Computed values

Formula, Symmetry, experiment, Functional, Mean atomic volume [Å³/atom]
Ca2In5Bi, "Pbam, No. 55", -, r2SCAN, 26.8
TiTa3C2As2, "P3m1, No. 156", -, r2SCAN, 13.9
Fe7Ni5P4, "P1, No. 1", -, r2SCAN, 11.1
SrCaI4, "P2/m, No. 10", -, r²SCAN+rVV10, 42.7
SnNb3Se6, "P6_3/mcm, No. 193", -, r2SCAN, 24.1
C17H14Cu2I2NP, "P-1, No. 2", -, r²SCAN+rVV10, 12.1
V3Mn2Al2, R-3m, -, r2SCAN, 13.6
tin sesquiselenide, "R-3c, No. 167", -, r²SCAN+rVV10, 27.4
K2Cr2VS6, C2/m, -, r2SCAN, 21.6
GdBe3As3, "R-3, No. 148", -, r2SCAN, 18.1
CaLaGe2, "Amm2, No. 38", -, r2SCAN, 25.8
TlSmGeS4, "P2_1/m, No. 11", -, r²SCAN+rVV10, 25.0
Sc2AlSnC, "P4/mmm, No. 123", -, r2SCAN, 17.1
ScCoZn, "P-62m, No. 189", -, r2SCAN, 15.3
CaZnGe, "P-6m2, No. 187", -, r2SCAN, 21.8
Tl2MgPu3O12, "C2/m, No. 12", -, r2SCAN, 17.1
TlSrAcBr6, "P-31c, No. 163", -, r²SCAN+rVV10, 40.0
CrUOSe2, "C2/m, No. 12", -, r2SCAN, 18.4
Co2RhSe4, P-1, -, r2SCAN, 17.6
C4H14B5NO11, "P-1, No. 2", "volume 9.13 Å³/atom (120 K, diffraction)", r²SCAN+rVV10, 8.7
La3IrNSe, "P2_1/m, No. 11", -, r²SCAN+rVV10, 27.9
La2GeBr2, R-3m, -, r²SCAN+rVV10, 33.4
Ti6GaSn, Pm-3, -, r2SCAN, 17.5
C16H14O7, "P-1, No. 2", -, r²SCAN+rVV10, 9.6
CaAu6Zn6, "P6/mmm, No. 191", -, r2SCAN, 16.7
CdBrCl, "P3m1, No. 156", -, r²SCAN+rVV10, 26.7
Li2U4W4O25, C2/c, volume 13.92 Å³/atom (diffraction), r2SCAN, 14.0
CuSiP2, "I-42d, No. 122", -, r2SCAN, 17.7
Cu2Ga, "Pnma, No. 62", -, r2SCAN, 12.5
LaMgON, "Pmc2_1, No. 26", -, r2SCAN, 16.4
Sc4PtIn12, "Im-3m, No. 229", -, r2SCAN, 22.8
CaCoGa6, P4/mmm, -, r2SCAN, 17.6